At the DFT-r2SCAN level, titanium aluminum carbide 312 MAX phase shows an axial thermal expansivity (1/a)(da/dT) at 300 K of 6.5 10⁻⁶/K, an α<sub>b</sub> (300 K) of 6.5 10⁻⁶/K and a c-axis CTE at 300 K of 6.5 10⁻⁶/K. In the lab, it shows a linear thermal expansion coefficient of 8.3 10⁻⁶/K (powder, in the basal plane, 298 to 1073 K, high-temperature X-ray diffraction) and a linear thermal expansion coefficient of 11.1 10⁻⁶/K (powder, along c, 298 to 1073 K, high-temperature X-ray diffraction).
At the r2SCAN+rVV10 level, 3R-molybdenum sulfide selenide shows an axial thermal expansivity (1/a)(da/dT) at 300 K of 6.4 10⁻⁶/K, an α<sub>b</sub> (300 K) of 6.4 10⁻⁶/K and a c-axis CTE at 300 K of 10.1 10⁻⁶/K.
At the DFT-r2SCAN level, tetragonal Zr-Ni-Al compound ZrNi<sub>2</sub>Al<sub>5</sub> (space group I4/mmm) shows an axial thermal expansivity (1/a)(da/dT) at 300 K of 11.4 10⁻⁶/K, an α<sub>b</sub> (300 K) of 11.4 10⁻⁶/K and a c-axis CTE at 300 K of 9.0 10⁻⁶/K.
At the DFT-r2SCAN level, CaAg2 (space group Imma) shows an axial thermal expansivity (1/a)(da/dT) at 300 K of 14.9 10⁻⁶/K, an α<sub>b</sub> (300 K) of 25.0 10⁻⁶/K and a c-axis CTE at 300 K of 14.1 10⁻⁶/K.
At the DFT-r2SCAN level, orthorhombic SrHfO<sub>3</sub> (strontium hafnate) (space group Pnma) shows an axial thermal expansivity (1/a)(da/dT) at 300 K of 2.3 10⁻⁶/K, an α<sub>b</sub> (300 K) of 9.3 10⁻⁶/K and a c-axis CTE at 300 K of 12.0 10⁻⁶/K. Measurements on SrHfO3 (Pnma) find a linear thermal expansion coefficient of 11.3 10⁻⁶/K (orthorhombic perovskite, ceramic, 300 to 1100 K, average linear, high-temperature X-ray diffraction) and a linear thermal expansion coefficient of 11.3 10⁻⁶/K (perovskite, polycrystal, 300 to 1200 K).